Simulation summary

compound & symmetry & system & functional & remark & result & measured \\
\hline
NbPS$_2$Sc & No. 160 & two-dimensional structure, 2-layer slab & PBE+D3(BJ) & - & average distance from each atom to its closest neighbor 2.484 Å; distance between the outermost atomic planes 14.87 Å; mean spacing of neighbouring layers 8.776 Å & - \\
NaSr3SbO6 & R-3c & - & SevenNet-0+D3(BJ) (machine-learned potential) & - & enthalpy of formation -2.52 eV atom⁻¹ & - \\
Ge$_2$HfO$_8$Zr & No. 82 & - & DFT (PBE) & - & mean atomic volume 10.7 Å³/atom & - \\
CoGe$_3$Hf$_3$Pd$_2$ & No. 38 & - & MACE-MPA-0 (machine-learned potential) & - & mean atomic volume 16.3 Å³/atom & - \\
A15 InNb$_3$ & - & neutral boron in an interstitial position, periodic cell with 32 atoms & DFT (PBEsol) & - & maximum host-atom displacement 0.280 Å & - \\
PtSeTe & No. 156 & bromine incorporated on the selenium sublattice, 1 out of 9 & PBE+D3(BJ) & - & unit-cell parameter a 3.926 Å; c 4.971 Å; ⟨d$_{NN}$⟩ (dopant site, 3-fold coordination) 2.725 Å; volumetric strain based on volume per atom 1.401 % & - \\
MoN$_4$Ta$_2$W & No. 187 & neutral tantalum antisite on the tungsten site, 32-site supercell, all Δμ = 0 relative to the elemental phases & SevenNet-0 (machine-learned potential) & - & formation energy -1.47 eV & - \\
MgCdZn2O4 & Pm & - & DFT (PBE) & - & theoretical max. energy gap near E$_F$ 0.785 eV; theoretical ε(lowest unoccupied) − ε(highest occupied) 0.785 eV & - \\
Mo$_3$N$_2$Ti (100) surface & No. 44 & 6.4-Å-thick slab & DFT (PBE) & - & mean density of states in a window of roughly ±0.2 eV centred on E$_F$ 0.791 states/eV per atom & - \\
TiPtSi & Pnma & (010) surface, 5.7 Å film & HSEsol & - & theoretical E$_{gap}$ 0.00 eV & - \\
CdGeO$_6$SiZn & No. 146 & - & hybrid DFT (HSE06) & - & theoretical E$_{gap}$ 3.93 eV & - \\
AsGaInSb (11-20) surface & No. 156 & 8.7-Å-thick slab & DFT (PBEsol) & doubtful: it includes the strain energy of another functional's geometry & E$_{surf}$ 0.33 J/m2 & - \\
cadmium(II) selenide (CdSe) & - & film with its surfaces parallel to the (10-10) planes, ca. 11 Å thick, outermost selenium exchanged for sulfur & DFT-LDA & - & conduction band minimum below the vacuum level 4.83 eV & - \\
aluminium arsenide (AlAs) & No. 119 & at a (001) biaxial strain of -1% & hybrid DFT (HSE06) & - & theoretical max. energy gap near E$_F$ 2.027 eV; theoretical ε(lowest unoccupied) − ε(highest occupied) 2.027 eV & unstrained AlAs (cubic, F-43m): band gap = 2.16 eV (indirect) \\
ordered Sb$_2$Se$_{1.5}$Te$_{1.5}$ & No. 6 & - & r2SCAN+D4 & doubtful: it includes the strain energy of another functional's geometry & enthalpy of formation -0.17 eV atom⁻¹ & - \\
Ge$_2$Ni$_2$Sr & No. 139 & - & DFT (PBEsol) & - & mean density of states in a window of roughly ±0.2 eV centred on E$_F$ 0.633 states/eV per atom & - \\
H$_4$MgO$_4$Zn & No. 12 & - & PBE+D4 & - & average electron effective mass 0.38 m_0 & - \\
3R-MoSSe & R3m & sheet, 3 layers & DFT (r2SCAN) & doubtful & ionization energy 5.97 eV & - \\
HfMoN$_2$ (11-20) surface & No. 187 & 7.3-Å-thick slab & DFT (PBE) & - & mean density of states in a window of roughly ±0.2 eV centred on E$_F$ 0.543 states/eV per atom & - \\
BaSi & - & (100) film, about 7 Å thick & r2SCAN+D4 & - & work function 3.20 eV & - \\
C$_9$Ge$_5$SiSn$_3$ & No. 157 & - & DFT (PBEsol) & - & enthalpy of formation 0.51 eV atom⁻¹ & - \\
rh-diindium trioxide (0001) surface & - & 4.9-Å-thick slab & GLLB-SC & - & theoretical E$_{gap}$ 3.23 eV & bulk In2O3 (corundum (α), R-3c): optical gap = 3.7 eV \\
S$_5$SeSn$_2$Ta & - & neutral tin-site vacancy in a sheet, 36-site supercell, all Δμ = 0 relative to the elemental phases & DFT (r2SCAN) & doubtful: it includes the strain energy of another functional's geometry & formation energy 2.47 eV & - \\
thorium diantimonide (ThSb$_2$) & No. 129 & (100) face, 8.7-Å-thick slab & DFT (PBEsol) & - & mean density of states in a window of roughly ±0.2 eV centred on E$_F$ 0.680 states/eV per atom & - \\
Fe$_4$Ni & - & film with its surfaces parallel to the (001) planes, thickness ≈ 7 Å & DFT (PBE) & - & work function 3.82 eV & - \\
trigermanium tetranitride (Ge$_3$N$_4$) & No. 220 & neutral germanium-site vacancy, periodic cell with 28 atoms & DFT (PBEsol) & - & net spin magnetisation per cell 4 μB & - \\
ordered In$_{0.5}$Al$_{0.5}$N (010) surface & No. 33 & 10.0-Å-thick slab & PBE+D3 & - & ionization energy 5.55 eV & - \\
pyrochlore lanthanum dititanate & - & neutral lanthanum-site vacancy, periodic cell with 44 atoms & DFT (r2SCAN) & - & maximum host-atom displacement 0.259 Å & - \\
MnP-type IrSi & Pnma & (001) surface, 12.5 Å film & DFT (PBEsol) & - & work function 4.85 eV & IrSi (Pnma): work function = 5.08 eV (photoemission in UHV) \\
ReAg2Cl6 & R-3 & neutral O interstitial, 36-atom cell & r2SCAN+rVV10 & not the ground state & net spin magnetisation per cell 10 μB; largest on-site spin moment 1.809 μB & - \\
AgCuLi$_2$S$_2$ & No. 115 & - & DFT (PBEsol) & - & mean atomic volume 15.6 Å³/atom & - \\
Ge$_2$Si$_2$TiW & No. 22 & - & DFT (PBE) & - & mean density of states in a window of roughly ±0.2 eV centred on E$_F$ 0.391 states/eV per atom & - \\